First-principles data

According to PBEsol, ScInAlN3 (P3m1) (on the lattice of ScGaAlN3) has a calculated lowest direct band-gap energy E_dir of 2.240 eV.

According to HSE06, InScO3 (P63/mmc) (using the InGaO3 cell parameters) has a calculated lowest direct band-gap energy E_dir of 4.671 eV.

At the PBE level, TaWCo (P3m1) (using the TaWMo cell parameters) shows a total magnetic moment per atom of 0.33 μB/atom.

At the r²SCAN level, Pb2ZrSnO6 (Pmm2) shows a crystal density of 8.401 g cm⁻³ and a nearest-neighbor distance averaged over all atoms of 2.110 Å.

According to PBE, SrHgPI (Pmm2) has a crystal density of 5.197 g cm⁻³, a nearest-neighbor distance averaged over all atoms of 2.856 Å, an a of 4.597 Å, a cell length b of 6.088 Å, a unit-cell parameter c of 5.093 Å and a mean bond length between the I site and its 6 nearest neighbours of 3.506 Å.

According to PBEsol, AgAuPdSn (Pm) has a mean bond length between the Au site and its 12 nearest neighbours of 2.918 Å.

At the PET-OMat-S+D3(BJ) (machine-learned potential) level, Ga5P4As (Imm2) shows a formation enthalpy of -0.38 eV atom⁻¹.

According to PBEsol, marcasite RuP2 has an a of 5.102 Å, a cell length b of 5.869 Å, a unit-cell parameter c of 2.862 Å, a crystal density of 6.318 g cm⁻³, a nearest-neighbor distance averaged over all atoms of 2.270 Å and a shortest Ru nearest-neighbour distance of 2.334 Å. Experiment gives it a = 5.117, b = 5.891, c = 2.871 Å (diffraction, on the paper's own axes) and a density of 6.256 g/cm³ (loellingite, 298 K).